Simulation summary

- CsLiMn2As2 (Pmmn): r2SCAN+rVV10 mean atomic volume 23 Å^3/atom
- MnThSe3 (Cmcm): r2SCAN+rVV10 largest atomic magnetic moment 4.29 μB, magnetization 0.00 T, energy gain of the FM state over the most stable alternative spin configuration -33 meV per magnetic atom
- Li₃Mn₂P₂F (Imm2): r2SCAN density 2.97 g/cm³, energy above the convex hull of competing phases 55 meV atom⁻¹, cohesive energy of the solid 3.66 eV/atom
- Ni₉Ga (Amm2): PBE mean atomic volume 11 Å^3/atom
- TaRe₂Si (Fm3̄m): r2SCAN mean atomic volume 15 Å^3/atom
- AlCrO₂ (P2/c): PBE formation enthalpy -2.1 eV/atom
- antiperovskite Li₃OBr (Pm3̄m): PBE mean atomic volume 13 Å^3/atom [experiment: volume 13.35 Å³/atom (diffraction)]
- PtS (P42/m): r2SCAN+rVV10 density 11.08 g/cm³, energy above the convex hull of competing phases 15 meV atom⁻¹, cohesive energy of the solid 5.10 eV/atom [experiment: PtS (P42/mmc): density 10.04 g/cm³ (298 K), cohesive energy 921 kJ/mol (heats of formation)]
- ThCl₂F₂ (Immm): r2SCAN+rVV10 K0 40 GPa
- Y(SeH)Se (P2₁/m): HSE06 calculated energy band gap 2.4 eV
- Rb2FeCrF6 (I4/mmm): r2SCAN+U largest atomic magnetic moment 3.40 μB, magnetization 0.00 T, energy gain of the FM state over the most stable alternative spin configuration -13 meV per magnetic atom
- LiBr (F-43m): r2SCAN+rVV10 magnetic moment per atom 0.0 μB per atom
- monoclinic As₂Se₃ (P2₁/c): r2SCAN formation enthalpy -0.1 eV/atom [experiment: formation enthalpy -85.9 kJ/mol (at 298 K, by fluorine combustion calorimetry)]
- K₂CeCu₂S₄ (C2/m): HSE06 calculated energy band gap 1.3 eV
- ordered MoTe₁.₅S₀.₅ (P1̄): r2SCAN+D4 formation enthalpy -0.5 eV/atom
- VMnRu₂ (Fm3̄m): r2SCAN density 9.53 g/cm³, energy above the convex hull of competing phases -7 meV atom⁻¹, cohesive energy of the solid 5.41 eV/atom, density of states at the Fermi level 0.62 per eV per atom
- SmCu₂O₄ (I4₁/a), non-spin-polarized: PBE density 6.95 g/cm³, density of states at the Fermi level 0.80 per eV per atom
- Eu2As2O7 (C2/m): r2SCAN (remark: the magnetic order is undecided) magnetic moment per atom 1.3 μB per atom
- RbAuSe (Pmma): r2SCAN magnetic moment per atom 0.0 μB per atom
- Co9O (P-3m1): PBE formation enthalpy -0.1 eV/atom
- AgAuF4 (Immm): r2SCAN density 7.52 g/cm³, energy above the convex hull of competing phases 73 meV atom⁻¹, cohesive energy of the solid 2.85 eV/atom
- TiNiB (Pnma): r2SCAN mean atomic volume 10 Å^3/atom
- VCoAs (F4̄3m): r2SCAN density 7.35 g/cm³, energy above the convex hull of competing phases 69 meV atom⁻¹, cohesive energy of the solid 4.46 eV/atom, density of states at the Fermi level 0.80 per eV per atom
- YSc4Rh (Cmcm): PBE density 4.36 g/cm³, energy above the convex hull of competing phases 50 meV atom⁻¹, cohesive energy of the solid 4.71 eV/atom, density of states at the Fermi level 1.39 per eV per atom
- KPtSb (P6₃/mmc): r2SCAN shear modulus of elasticity 10 GPa, Young's modulus (Y) 27 GPa
- Ca₃O(CN₂)₂ (P3̄m1): r2SCAN ε(0) 9
- C15 TaCo₂: PBE magnetic moment per atom 0.2 μB per atom
- TlMo6S8 (R-3): r2SCAN mean atomic volume 20 Å^3/atom
- RbAgO₂ (Cmcm): r2SCAN+rVV10 density 4.62 g/cm³, energy above the convex hull of competing phases 9 meV atom⁻¹, cohesive energy of the solid 3.20 eV/atom
- cubic CoGe: r2SCAN formation enthalpy 0.0 eV/atom
- PtSbTe (P2₁3): r2SCAN shear modulus of elasticity 43 GPa, Young's modulus (Y) 113 GPa
- NaCr5Se8 (C2/m): r2SCAN fit to orders, Monte Carlo Curie temperature from exchange parameters fitted to energies of magnetic configurations 282 K